Calculated properties

Within SevenNet-l3i5+D3(BJ) (machine-learned potential), CsMgIrCl6 [P312] is found to have a volume of 29.1 Å³/atom.
LuPo [Fm-3m] was studied in r²SCAN, where its volume equals 30.0 Å³/atom. In the lab, it shows a volume of 29.20 Å³/atom (diffraction).
Na2TlBr3 [Immm] was studied in mBEEF, where its volume equals 30.8 Å³/atom.
cubic HfFe<sub>4</sub>Cu [F-43m] was studied in r²SCAN, where its volume equals 13.4 Å³/atom.
Within LDA, orthorhombic lead carbonate [Pmmn] (under an applied pressure of 8 GPa) is found to have a volume of 10.6 Å³/atom. In experiments on PbCO3 (Pnma) at ambient pressure, the volume is 13.50 Å³/atom (diffraction).
In4TeSeS2 [P1, no. 1] (Cm ordered phase, 30% dissimilar pairs) was studied in MACE-MPA-0+D3(BJ) (machine-learned potential), where its volume equals 29.9 Å³/atom.
Within PBEsol, YAG (YAG) [Ia-3d] is found to have a volume of 10.8 Å³/atom. In the lab, it shows a volume of 10.82 Å³/atom (296 K, diffraction).
W [Pm-3n] (-2% uniaxial strain along [111]) was studied in GFN1-xTB (tight binding), where its volume equals 17.7 Å³/atom. Measurements on unstrained W (Pm-3n) find a volume of 16.42 Å³/atom (diffraction).
Within SevenNet-l3i5 (machine-learned potential), tetragonal AgSc<sub>4</sub>AlSe<sub>8</sub> [P-42m] is found to have a volume of 30.7 Å³/atom.
Within PET-OMat-S (machine-learned potential), cubic CaMoF<sub>6</sub> [Fm-3m] is found to have a volume of 19.3 Å³/atom.
Within PBEsol, trigonal Mo<sub>2</sub>Ru<sub>7</sub>Co [P3m1] is found to have a volume of 13.4 Å³/atom.
orthorhombic La<sub>2</sub>Pt<sub>3</sub>Hg<sub>3</sub> [Amm2] (-2.4% (001) biaxial strain) was studied in r²SCAN, where its volume equals 22.9 Å³/atom.
monoclinic La<sub>4</sub>PdAuSn<sub>8</sub> [Cm] was studied in PBEsol, where its volume equals 26.6 Å³/atom.
rhombohedral Mg<sub>2</sub>ZrGeO<sub>6</sub> [R3] was studied in PBEsol, where its volume equals 10.5 Å³/atom.
Fe2BC [P-6m2] was studied in SevenNet-l3i5 (machine-learned potential), where its volume equals 8.1 Å³/atom.
SrZrN2 [I-42d] (at 1.5 GPa) was studied in MACE-MPA-0 (machine-learned potential), where its volume equals 17.4 Å³/atom.
Within PBEsol, tetragonal ZnHfN<sub>2</sub> [I4<sub>1</sub>/amd] is found to have a volume of 11.1 Å³/atom.
trigonal WMo<sub>2</sub>S<sub>5</sub>Te [P3m1] was studied in vdW-DF2, where its volume equals 21.3 Å³/atom.
monoclinic W<sub>2</sub>MoS<sub>4</sub>Te<sub>2</sub> [Cm] (uniaxial strain ε = -2% along [010]) was studied in r2SCAN+D3(BJ), where its volume equals 20.1 Å³/atom.
Within PBEsol, MgLaNi2Ga2 [P-3m1] is found to have a volume of 17.6 Å³/atom.
Within PET-OMat-S (machine-learned potential), triclinic NiS<sub>2</sub>O<sub>7</sub> [P-1] is found to have a volume of 13.7 Å³/atom.
Within MACE-MPA-0 (machine-learned potential), trigonal AuAg<sub>2</sub>InSn<sub>4</sub> [P-3m1] is found to have a volume of 25.5 Å³/atom.
Within PBEsol, trigonal RuIr<sub>6</sub>Ag<sub>3</sub> [P3m1] is found to have a volume of 14.7 Å³/atom.
In5Bi3S3 [Pmm2] was studied in r²SCAN, where its volume equals 35.4 Å³/atom.